DFT results

Q: What does HSE06+D3 give for MgV2O2F8 (C2/m)?
A: The lattice constant a is 8.524 Å, the lattice constant b is 6.410 Å, the lattice constant c is 7.630 Å, the density is 2.769 g/cm³, the mean distance to the nearest neighbour is 1.750 Å and the β of the conventional cell is 116.8 °.

Task: estimate the r2SCAN+D3(BJ) result for TcF6 (R-3) (remark: doubtful).
Answer: lattice constant a 4.911 Å and lattice constant c 13.52 Å

Q: What does r²SCAN give for GeC<sub>2</sub>N<sub>4</sub> (Pn-3m)?
A: The lattice constant a is 6.857 Å, the density is 1.573 g/cm³ and the mean distance to the nearest neighbour is 1.283 Å.

Task: estimate the r²SCAN result for SnGe2Si3N8 (Pm).
Answer: lattice constant a 7.865 Å, lattice constant b 3.040 Å, lattice constant c 7.985 Å, density 4.568 g/cm³, mean distance to the nearest neighbour 1.771 Å and β of the conventional cell 118.8 °

Task: estimate the r²SCAN result for niobium diphosphide (C2/m).
Answer: lattice constant a 8.868 Å, lattice constant b 3.293 Å, lattice constant c 7.562 Å, density 5.327 g/cm³, mean distance to the nearest neighbour 2.462 Å and β of the conventional cell 119.0 °
In the lab, it shows a density of 5.392 g/cm³ (X-ray).

Q: What does r²SCAN give for LaCu3O4 (Pm-3n) (at 8 GPa)?
A: The lattice constant a is 5.658 Å, the density is 7.215 g/cm³, the mean distance to the nearest neighbour is 2.057 Å, the shortest distance from La to its first shell of neighbours is 2.450 Å, the longest distance from La to its first shell of neighbours is 2.450 Å and the change in volume is -4.306 %.

Q: What does PBEsol give for MnPd (P4/mmm) ([001] axis strained uniaxially by -0.75%)?
A: The lattice constant a is 2.792 Å, the lattice constant c is 3.593 Å, the density is 9.568 g/cm³, the mean distance to the nearest neighbour is 2.669 Å, the shortest distance from Mn to its first shell of neighbours is 2.669 Å and the longest distance from Mn to its first shell of neighbours is 2.792 Å.
As measured, unstrained MnPd (P4/mmm) has a = 2.877, c = 3.585 Å (diffraction).

Task: estimate the r2SCAN+D3(BJ) result for 1T-titanium(IV) selenide ([11-20] axis strained uniaxially by +1.5%).
Answer: lattice constant a 3.543 Å, lattice constant c 6.001 Å, density 5.193 g/cm³, mean distance to the nearest neighbour 2.543 Å, shortest distance from Se to its first shell of neighbours 2.543 Å and longest distance from Se to its first shell of neighbours 2.555 Å
Experiment gives unstrained TiSe2 (hexagonal, P-3m1) a = 3.54, c = 6.007 Å and a density of 5.26 g/cm³.

Q: What does r²SCAN give for SrIrIn<sub>2</sub> (Cmcm)?
A: The lattice constant a is 4.380 Å, the lattice constant b is 11.09 Å, the lattice constant c is 8.018 Å, the density is 8.687 g/cm³ and the mean distance to the nearest neighbour is 2.860 Å.
In experiments on it, a = 4.348, b = 11.026, c = 7.986 Å (powder, X-ray diffraction, on the paper's own axes).

Q: What does r²SCAN give for Sc<sub>2</sub>SbSe (R-3m) (-2.4% (11-20) biaxial strain)?
A: The lattice constant a is 3.948 Å, the lattice constant c is 19.29 Å, the density is 5.447 g/cm³, the mean distance to the nearest neighbour is 2.740 Å, the shortest distance from Se to its first shell of neighbours is 2.710 Å and the longest distance from Se to its first shell of neighbours is 2.782 Å.

Q: What does HSE06+D3 give for C<sub>10</sub>H<sub>6</sub>Se<sub>2</sub> (P-1) (+1% (001) biaxial strain)?
A: The lattice constant a is 5.802 Å, the lattice constant b is 8.015 Å, the lattice constant c is 9.975 Å, the density is 2.106 g/cm³, the mean distance to the nearest neighbour is 1.238 Å and the shortest distance from C to its first shell of neighbours is 1.079 Å.

Task: estimate the r²SCAN result for Sn<sub>8</sub>Si<sub>7</sub>C (R3m) (under 2 GPa pressure).
Answer: lattice constant a 4.125 Å, lattice constant c 81.61 Å, density 4.797 g/cm³, mean distance to the nearest neighbour 2.458 Å, shortest distance from Si to its first shell of neighbours 2.322 Å and longest distance from Si to its first shell of neighbours 2.601 Å

Task: estimate the PBEsol result for MnFe<sub>2</sub>Pd<sub>2</sub>Ni<sub>7</sub> (Pmm2) (-3% (001) biaxial strain).
Answer: lattice constant a 3.474 Å, lattice constant b 3.488 Å, lattice constant c 11.07 Å, density 9.784 g/cm³, mean distance to the nearest neighbour 2.460 Å and shortest distance from Pd to its first shell of neighbours 2.462 Å

Q: What does r²SCAN give for Ba<sub>3</sub>V<sub>2</sub>O<sub>7</sub> (I4/mmm) (NM calculation)?
A: The lattice constant a is 3.933 Å, the lattice constant c is 21.19 Å, the density is 6.341 g/cm³ and the mean distance to the nearest neighbour is 2.155 Å.

Q: What does HSE06+D3 give for C<sub>6</sub>H<sub>8</sub>N<sub>8</sub>O<sub>8</sub> (C2/m)?
A: The lattice constant a is 12.24 Å, the lattice constant b is 9.726 Å, the lattice constant c is 5.228 Å, the density is 1.846 g/cm³, the mean distance to the nearest neighbour is 1.196 Å and the β of the conventional cell is 112.2 °.
When it is measured, a = 12.194, b = 9.883, c = 5.213 Å (294 K, X-ray diffraction, on the paper's own axes).

Q: What does r²SCAN give for Co<sub>3</sub>CuNi<sub>4</sub> (P4/mmm)?
A: The lattice constant a is 2.450 Å, the lattice constant c is 14.24 Å, the density is 9.229 g/cm³ and the mean distance to the nearest neighbour is 2.447 Å.